Computed values

According to DFT (PBE), PdCuIn4 (space group I422, tetragonal) (remark: without LO-TO splitting) has a highest optical phonon frequency at Γ of 191 cm-1. At the Tersoff (force field) level, ordered Ge0.75Si0.25 (space group R3m, rhombohedral) (biaxial ε_∥ = +1.2%, (11-20) plane) (remark: without LO-TO splitting) shows a highest optical phonon frequency at Γ of 422 cm-1. According to DFT (PBEsol), Ca3SbN (space group Pm-3m, cubic) (under uniaxial strain of +1% in the [110] direction) (remark: without LO-TO splitting) has a highest optical phonon frequency at Γ of 323 cm-1. According to PBE+D3(BJ), Na2InSn (space group P63/mmc, hexagonal) (remark: doubtful; without LO-TO splitting) has a highest optical phonon frequency at Γ of 175 cm-1. At the PET-OMat-S (machine-learned potential) level, Co2Pt2GeSi3 (space group Pm) (remark: without LO-TO splitting) shows a highest optical phonon frequency at Γ of 397 cm-1. According to DFT (PBEsol), ordered MgS0.75Te0.25 (space group P3m1, trigonal) (remark: without LO-TO splitting) has a highest optical phonon frequency at Γ of 381 cm-1. According to PET-OMAD-S (machine-learned potential), Au3In2Sb (space group C2/m) (remark: without LO-TO splitting) has a highest optical phonon frequency at Γ of 137 cm-1. According to DFT (PBEsol), ordered Sn0.25Ge0.75 (space group P63mc, hexagonal) (biaxial ε_∥ = +0.5%, (0001) plane) (remark: without LO-TO splitting) has a highest optical phonon frequency at Γ of 255 cm-1. According to SevenNet-l3i5 (machine-learned potential), Cd3CS (space group Pmmm, orthorhombic) (remark: without LO-TO splitting) has a highest optical phonon frequency at Γ of 653 cm-1. At the SevenNet-l3i5 (machine-learned potential) level, SnSrHfTiO6 (space group Pmm2) (remark: without LO-TO splitting) shows a highest optical phonon frequency at Γ of 738 cm-1. At the PET-MAD-S 1.6 (machine-learned potential) level, ordered GeS0.5Se1.5 (space group C2, monoclinic) (under uniaxial strain of -1.6% in the [001] direction) (remark: without LO-TO splitting) shows a highest optical phonon frequency at Γ of 358 cm-1. According to DFT (PBE), WMo2Si6 (space group C222, orthorhombic) (remark: without LO-TO splitting) has a highest optical phonon frequency at Γ of 413 cm-1. According to DFT (LDA), Ba2IrO4 (space group I4/mmm, tetragonal) (remark: without LO-TO splitting) has a highest optical phonon frequency at Γ of 628 cm-1. According to SevenNet-0 (machine-learned potential), In2GeS (space group R3m) (remark: without LO-TO splitting) has a highest optical phonon frequency at Γ of 212 cm-1. At the DFT (PBE) level, ordered In0.5Ga0.5N (space group P-4m2, tetragonal) (-3% biaxial strain in (001), no Poisson relaxation) (remark: without LO-TO splitting) shows a highest optical phonon frequency at Γ of 649 cm-1. According to r2SCAN+D3(BJ), β-magnesium chloride (space group P-3m1, trigonal) (biaxial ε_∥ = +1.5%, (0001) plane) (remark: without LO-TO splitting) has a highest optical phonon frequency at Γ of 338 cm-1. According to BLYP, NaHgP (space group P63mc, hexagonal) (remark: without LO-TO splitting) has a highest optical phonon frequency at Γ of 207 cm-1. At the DFT (r2SCAN) level, cubic trivanadium silicide (remark: without LO-TO splitting) shows a highest optical phonon frequency at Γ of 351 cm-1. According to rev-vdW-DF2, Bi2S3 (bismuth sulfide) (space group R-3m, rhombohedral) (remark: without LO-TO splitting) has a highest optical phonon frequency at Γ of 259 cm-1. According to DFT (PBE), a free-standing 2D crystal of GaS (gallium(II) sulfide) (uniaxial strain ε_yy = -0.5%, y in-plane and ⊥ shortest lattice vector) (remark: without LO-TO splitting) has a highest optical phonon frequency at Γ of 359 cm-1. At the DFT (PBE) level, HfSnO4 (space group Cmmm, orthorhombic) (biaxial ε_∥ = -0.8%, (100) plane) (remark: without LO-TO splitting) shows a highest optical phonon frequency at Γ of 754 cm-1. According to GFN1-xTB (tight binding), ordered Ge0.25Si0.75 (space group P2/m, monoclinic) (biaxial ε_∥ = -2.4%, (100) plane) (remark: without LO-TO splitting) has a highest optical phonon frequency at Γ of 464 cm-1. As measured, Ge0.25Si0.75 (diamond-type random alloy, Fd-3m) has a highest zone-centre phonon of 502 cm⁻¹ (film, 300 K, Raman scattering). At the PET-MAD-S 1.6+D3(BJ) (machine-learned potential) level, K5CuS3 (space group P-62m, hexagonal) (remark: without LO-TO splitting) shows a highest optical phonon frequency at Γ of 287 cm-1. According to DFT (r2SCAN), zinc-blende Si0.5Ge0.5 (space group F-43m, cubic) (biaxial ε_∥ = +1%, (001) plane) (remark: without LO-TO splitting) has a highest optical phonon frequency at Γ of 410 cm-1. When Si0.5Ge0.5 (diamond-type random alloy, Fd-3m) is measured, the highest zone-centre phonon is 490 cm⁻¹ (film, 300 K, Raman scattering). At the MACE-MPA-0 (machine-learned potential) level, NbTaCSi (space group P4/mmm, tetragonal) (remark: without LO-TO splitting) shows a highest optical phonon frequency at Γ of 439 cm-1. At the DFT (r2SCAN) level, Ru2GeSi (space group Fm-3m) (remark: without LO-TO splitting) shows a highest optical phonon frequency at Γ of 271 cm-1. At the Stillinger-Weber (force field) level, HgZnSeTe (space group R3m) (remark: without LO-TO splitting) shows a highest optical phonon frequency at Γ of 291 cm-1. At the SevenNet-0+D3(BJ) (machine-learned potential) level, H12CuGeN2O6 (space group P-1, triclinic) (remark: doubtful: it relaxed to a cell whose proportions differ from the given one's by over 8%; without LO-TO splitting) shows a highest optical phonon frequency at Γ of 3438 cm-1. At the PET-MAD-S 1.6+D3(BJ) (machine-learned potential) level, tetragonal palladium oxide (remark: without LO-TO splitting) shows a highest optical phonon frequency at Γ of 651 cm-1. Experiment gives it a highest zone-centre phonon of 651 cm⁻¹ (B1g, highest of Raman-active modes only, Raman scattering). At the PET-OMat-S (machine-learned potential) level, InB2N3 (space group P3m1) (remark: without LO-TO splitting) shows a highest optical phonon frequency at Γ of 1228 cm-1. At the DFT (LDA) level, 2H-silver (under uniaxial strain of -0.5% in the [0001] direction) (remark: without LO-TO splitting) shows a highest optical phonon frequency at Γ of 190 cm-1. According to DFT (PBE), AuGaAsCl (space group I212121) (remark: without LO-TO splitting) has a highest optical phonon frequency at Γ of 280 cm-1.